Calculated properties

compound; space group; theory; remark; cell volume per atom [A^3/atom]; experiment
Ta2NaKO6; R3; BLYP; -; 15.0; -
AgCu2AuSn2; I4mm; PET-OMAD-S (machine-learned potential); -; 17.7; -
fluorite-type CoSi2; Fm-3m; r2SCAN meta-GGA; -; 12.5; volume 12.87 Å³/atom (diffraction)
mercury indium sulfide; Fd-3m; DFT (PBEsol); -; 23.0; volume 22.57 Å³/atom (diffraction)
Sb7AsS12; Pm; PBE+D3(BJ); -; 23.2; -
MgZnSi2N4; Pc; PET-OMat-S (machine-learned potential); -; 10.7; -
Hf3W3Mo2N8; Pm; PET-OMat-S (machine-learned potential); -; 10.8; -
AuW3; Fm-3m; DFT (PBE); -; 16.6; -
NiRuSi2; P2_1; MACE-MPA-0 (machine-learned potential); -; 12.2; -
Al6As2PSb3; P31m; r2SCAN meta-GGA; -; 25.6; -
SnCdPt2; P-6m2; PET-OMAD-S (machine-learned potential); -; 19.9; -
InAl3N4; P3m1; MACE-MPA-0 (machine-learned potential); -; 11.9; -
TiZrTe4; P2/m; PBE+D3(BJ); -; 26.5; -
CaSrCl4; R-3m; MACE-MPA-0 (machine-learned potential); -; 27.4; -
SnSi3O8; P2/m; DFT (PBE); -; 9.1; -
chalcopyrite lithium indium telluride; I-42d; DFT (PBE); -; 33.9; -
SnGe3Si8; Cm; GFN1-xTB (tight binding); -; 23.2; -
wurtzite cadmium sulfide; P6_3mc; PET-OMAD-S (machine-learned potential); -; 24.8; volume 25.12 Å³/atom (diffraction)
Bi2SnNa; P4/mmm; DFT (PBEsol); -; 28.1; -
Sn2Au7RbCs3; R3m; DFT (PBEsol); -; 30.4; -
titanium dioxide; Pnma; Buckingham (force field); doubtful: it relaxed to a cell whose proportions differ from the given one's by over 8%; 17.1; TiO2 (P42/mnm): volume 10.41 Å³/atom (diffraction)
3C-silicon carbide; -; SCAN; -; 10.4; volume 10.35 Å³/atom (diffraction)
PtPdSe2S2; P-1; DFT-LDA; doubtful: it relaxed to a cell whose proportions differ from the given one's by over 8%; 19.1; -
TiZrBa2O6; P4/mmm; revPBE; -; 14.3; -